| crystal | space group | case | theory | cell volume per atom [Å³/atom] | observed |
|---|---|---|---|---|---|
| CoBiO3 | R3c | +1% biaxial strain in the (0001) plane | DFT-LDA | 10.8 | - |
| B1 LaSb | - | at 0.5 GPa | AM05 | 33.4 | LaSb (Fm-3m) at ambient pressure: volume 33.93 Å³/atom (diffraction) |
| Pb2CdSe2Te | Imm2 | - | MACE-MPA-0 (machine-learned potential) | 29.8 | - |
| NdLaO3 | P3m1 | -1.6% biaxial strain in the (0001) plane | SevenNet-l3i5 (machine-learned potential) | 15.9 | - |